First-principles data

We ran SevenNet-l3i5 (machine-learned potential) on L12 ZrIr3 (Pm-3m, No. 221) and found that its shear modulus (Hill average) is 103.5 GPa, its Young's modulus (Hill average) is 275.6 GPa, its elastic constant C11 is 381.9 GPa, its elastic constant C12 is 218.8 GPa, its elastic constant C44 is 121.3 GPa and its Poisson's ratio (Hill average) is 0.332.

We ran DFT-LDA on intermetallic LaYAl2 (Amm2, No. 38) and found that its density of states within about 0.2 eV of the Fermi level is 1.066 states/eV per atom and its mean Fermi velocity is 2.729 10⁵ m/s.

When intermetallic FeCoPt (Pnma, No. 62) is calculated with EAM (force field), the lowest optical phonon at the zone centre (negative if imaginary) is 64.75 cm⁻¹.

When AlVO4 (Cmcm) is calculated with DFT (r2SCAN), the lattice constant a is 5.498 Å, the lattice constant b is 8.069 Å, the lattice constant c is 5.825 Å, the density is 3.648 g/cm³ and the mean distance to the nearest neighbour is 1.739 Å.

When Cd3Y3RhCuZn (P-62c, No. 190) is calculated with MACE-MPA-0 (machine-learned potential), the volume is 22 Å³ per atom.

We ran SevenNet-0 (machine-learned potential) on Ti2V6C4AsP3 (Cm) and found that its energy of formation is -0.8 eV per atom.

When Cs2GeClBr3 (Immm, No. 71) (under biaxial strain of -3% in the (001) plane, other dimensions fixed) is calculated with hybrid DFT (HSE06), the mean electron mass is 0.17 electron masses.

We ran DFT (PBEsol) on the sodium copper iodide NaCuI6 (P-1, No. 2) and found that its calculated band gap is 0.3 eV.

In experiments on Kr (solid, Fm-3m), the electron mass is 0.5 m_e (from Wannier series of methyl iodide impurity, impurity absorption spectra). When Kr (Fm-3m) is calculated with GLLB-SC (remark: doubtful: the result may owe much to the strain of another method's geometry), the mean electron mass is 0.56 electron masses.

We ran MACE-MPA-0+D3(BJ) (machine-learned potential) on the lithium lanthanum telluride LiLaTe2 (R-3m, No. 166) and found that its energy of formation is -1.4 eV per atom.

When Pd2AuTe6 (P-31m) (P-31m order with 33% unlike pairs) is calculated with r2SCAN+SOC (remark: doubtful: it includes the strain energy of another functional's geometry), the energy of formation is -0.2 eV per atom.

When intermetallic La6CoSn2 (P-62m, No. 189) (-0.75% (0001) biaxial strain) is calculated with hybrid DFT (HSE06), the volume is 31 Å³ per atom.

We ran DFT-LDA on the ruthenium palladium germanide RuPd3Ge4 (Pm, No. 6) and found that its calculated band gap is 0.0 eV.

Experiment gives SrMoO3 (cubic perovskite, Pm-3m) a density of 6.127 g/cm³ (theoretical density). We ran DFT (r2SCAN) on orthorhombic perovskite SrMoO3 (Imma, No. 74) and found that its lattice constant a is 5.615 Å, its lattice constant b is 7.940 Å, its lattice constant c is 5.617 Å, its density is 6.141 g/cm³, its mean distance to the nearest neighbour is 2.139 Å and its shortest distance from O to its first shell of neighbours is 1.986 Å.

We ran hybrid DFT (HSE06) on Cs2K2Zn4Sb3P (Cm, No. 8) (under uniaxial strain of +2.4% in the [001] direction, other dimensions fixed) and found that its calculated smallest direct gap is 0.618 eV, its energy relative to the unstrained cell is 4.390 meV/atom and its uniaxial stress, positive in tension is 1.792 GPa.

When the calcium magnesium vanadium oxide CaMgV4O10 (Amm2, No. 38) is calculated with DFT (r2SCAN), the net moment is 0.2 μB per atom.

When the platinum palladium silicide PtPdSi2 (P4/mmm, No. 123) is calculated with AM05, the density of states within about 0.2 eV of the Fermi level is 0.358 states/eV per atom and the mean Fermi velocity is 8.658 10⁵ m/s.

When the iron cadmium silicide Fe2CdSi (P4/mmm, No. 123) is calculated with DFT (PBEsol), the density is 8.322 g/cm³, the mean distance to the nearest neighbour is 2.453 Å, the lattice constant a is 2.776 Å, the lattice constant c is 6.530 Å and the mean distance from the Cd site to its 14 nearest neighbours is 2.854 Å.

When arsenopyrite-type IrN2 (under uniaxial strain of +1% in the [010] direction, other dimensions fixed) is calculated with HSE12s, the calculated smallest direct gap is 1.769 eV.

We ran rVV10 on the zinc cobalt selenide ZnCoSe2 (P-4m2, No. 115) and found that its volume is 22 Å³ per atom.

We ran HSE06+SOC on the rubidium tungsten bromide Rb2WBr6 (Fm-3m, No. 225) and found that its calculated band gap is 0.0 eV.

We ran DFT (PBEsol) on intermetallic ZrHf4Co (P4/mmm, No. 123) (-2.4% uniaxial deformation along [001]) (remark: doubtful) and found that its energy relative to the unstrained cell is 3.069 meV/atom.

When V2InGe (P4/mmm) is calculated with DFT (r2SCAN), the reflectance at 589 nm is 58.55 %, the refractive index at 589 nm is 3.235, the extinction coefficient at 589 nm is 3.644, the refractive index at 193 nm is 1.350 and the extinction coefficient at 193 nm is 2.871.

Experimentally, Co2FeSi (Fm-3m) has an ordered moment of 2.6 μB (L2_1 full Heusler, for Fe, 300 K, XMCD at L2). When Heusler Co2FeSi is calculated with optPBE-vdW, the mean Fermi velocity is 2.093 10⁵ m/s, the spin polarisation near the Fermi level is -69.16 % and the largest spin moment on one atom is 2.728 μB.

When the indium scandium aluminum nitride In2Sc3AlN6 (Pm, No. 6) is calculated with DFT (r2SCAN), the energy of formation is -1.2 eV per atom.

We ran hybrid DFT (HSE06) on the strontium yttrium fluoride SrY2F8 (P4/mmm, No. 123) and found that its volume is 16 Å³ per atom.

When intermetallic Hf2Ir2Zn (P4/mbm, No. 127) is calculated with DFT (PBEsol), the density of states within about 0.2 eV of the Fermi level is 0.720 states/eV per atom.

Experiment gives PdCu3 (Fm-3m) a band gap of 0 eV (a metal, no gap). We ran N12-SX on L12 PdCu3 and found that its calculated band gap is 0.0 eV.

When the scandium selenide ScSe3 (Cmcm, No. 63) is calculated with r2SCAN+D3(BJ), the volume is 21 Å³ per atom.

We ran DFT (r2SCAN) on intermetallic NbWMn4 (P-3m1, No. 164) (under biaxial strain of +3% in the (0001) plane, other dimensions fixed) (remark: doubtful: the average over energy may be far from the value at the Fermi level itself, and can even change the other way) and found that its density of states within about 0.4 eV of the Fermi level is 1.403 states/eV per atom.

We ran DFT (PBEsol) on the vanadium sulfide VS2 (Pa-3, No. 205) (noncollinear tetrahedral spin configuration) and found that its net moment is 0.0 μB per atom.

When the cesium aluminum telluride CsAlTe2 (Immm, No. 71) (at 6 GPa) is calculated with DFT (r2SCAN), the volume is 33 Å³ per atom.